Calculated properties

compound & symmetry & case & method & remark & result & experimental value \\
\hline
tetragonal Li$_2$ZnGeTe$_4$ & I-4 & - & DFT-PBEsol & - & volume 29.1 Å³ per atom & - \\
tetragonal Ir$_2$PdGa & P4/mmm & on the lattice of Ir2NiGa & DFT (r2SCAN) & without LO-TO splitting & highest zone-center phonon 288 cm⁻¹ & - \\
Na2CaCd2Te4 & C2/m & - & DFT (r2SCAN) & - & mean distance from the Na site to its 10 nearest neighbours 3.682 Å & - \\
tetragonal Ni$_2$CuAl & I4/mmm & -0.5% biaxial strain in the (001) plane & DFT (r2SCAN) & - & volume 11.2 Å³ per atom & - \\
half-Heusler VRuSb & F-43m & - & AM05 & - & formation energy -0.18 eV per atom & - \\
tetragonal Ti$_4$Ir & I4/m & - & r²SCAN+rVV10 & - & volume 15.9 Å³ per atom & - \\
tetragonal CaSiN$_2$ (calcium silicon nitride) & I-42d & - & B3PW91 & - & calculated band gap 5.73 eV & CaSiN2 (Pbca): optical gap 4.5 eV (at an unstated temperature, by diffuse reflectance) \\
hexagonal Cu$_6$ZnGa & P-6m2 & - & hybrid DFT (HSE06) & - & calculated band gap 0.00 eV & - \\